First-principles data

HSE06 gives a random substitutional alloy of Cd0.5Mg0.5SiAs2 in I-42d a theoretical band gap of 1.76 eV.
HSE06 predicts that a random substitutional alloy of Ni0.25Co0.75TiO3 in R-3 has a theoretical band gap of 3.64 eV.
HSE06 gives a random substitutional alloy of SrHf0.625Zr0.375O3 in I4/mcm (remark: The cell didn't keep the structure that is given, since the atoms of one kind of site moved 0.35 Å together, so its values are those of a distorted form) a theoretical band gap of 5.57 eV.
HSE06 predicts that a random substitutional alloy of Ge0.5Sn0.5 in Fd-3m has a theoretical band gap of 0.00 eV.
HSE06 gives a random substitutional alloy of Bi1.8As0.2Te3 in R-3m a theoretical band gap of 0.84 eV.
HSE06 predicts that a random substitutional alloy of Ca2Ge0.75Si0.25O4 in Pnma has a theoretical band gap of 5.52 eV.
HSE06 predicts that a random alloy of Ba4Nb1.5Ta0.5O9 in P63/m has a theoretical band gap of 5.23 eV.
HSE06 gives a random substitutional alloy of Cd0.5Zn0.5GeP2 in I-42d a theoretical band gap of 1.92 eV.
HSE06 gives a random alloy of Lu1.3In0.7Si2O7 in C2/m a theoretical band gap of 5.53 eV.
HSE06 predicts that a random substitutional alloy of GdV0.5Al0.5O3 in Pnma has a theoretical band gap of 2.67 eV.
HSE06 predicts that a random substitutional alloy of InRhO3 in R-3c has a theoretical band gap of 2.70 eV.
HSE06 gives a random substitutional alloy of Pb0.938Cr0.062S in Fm-3m a theoretical band gap of 0.72 eV.
r2SCAN+rVV10 gives PbSe2 in I4/mcm a theoretical band gap of 0.00 eV.
HSE06 gives a random substitutional alloy of CuW0.75Mo0.25O4 in P-1 a theoretical band gap of 3.39 eV.
HSE06 gives a random substitutional alloy of As2S2.833O0.167 in P2_1/c a theoretical band gap of 2.80 eV.
HSE06 predicts that a random alloy of Pt0.857Mo0.143S2 in P-3m1 has a theoretical band gap of 1.01 eV.
HSE06 predicts that a random substitutional alloy of CuBS0.5Se1.5 in I-42d has a theoretical band gap of 2.39 eV.
HSE06 gives a random alloy of ZnSnSb0.208As1.792 in I-42d a theoretical band gap of 0.67 eV.
r2SCAN gives MnN3U2 in Immm a theoretical band gap of 0.00 eV.
r2SCAN gives O7SnV2 in Pa-3 a theoretical band gap of 3.17 eV.
r2SCAN+rVV10 predicts that Ag2Ga2SeTe3 in C2 has a theoretical band gap of 0.77 eV.
r2SCAN+rVV10 gives CuC4NH3I in P-1 a theoretical band gap of 0.91 eV. In the lab, it shows an optical gap of 2.28 eV (powder, diffuse reflectance).
r2SCAN gives Ag5LaLi4 in P4/mmm a theoretical band gap of 0.00 eV.
HSE06 predicts that a random substitutional alloy of Ga0.255Al0.745As in F-43m has a theoretical band gap of 2.08 eV.
HSE06 predicts that a random substitutional alloy of AgIn0.9Al0.1Te2 in I-42d has a theoretical band gap of 1.08 eV.
HSE06 predicts that a random alloy of Hf0.95Sn0.05O2 in P21/c has a theoretical band gap of 5.41 eV.
HSE06 predicts that a random substitutional alloy of Sr3V0.75Ti1.25O7 in I4/mmm has a theoretical band gap of 2.45 eV.
r2SCAN+rVV10 gives I3Zr in P6_3/mcm a theoretical band gap of 0.00 eV.
HSE06 gives a random alloy of YLuO3 in Ia-3 a theoretical band gap of 5.48 eV.
HSE06 gives a random substitutional alloy of GaTe0.25S0.75 in P6_3/mmc a theoretical band gap of 2.13 eV.
HSE06 predicts that a random substitutional alloy of Ga0.244In0.756Sb in F-43m has a theoretical band gap of 0.41 eV.
r2SCAN predicts that GdNbO4 in C2/c has a theoretical band gap of 4.14 eV. Measurements on GdNbO4 (C2/c) find a band gap of 4.93 eV (monoclinic fergusonite, powder, UV-vis diffuse reflectance).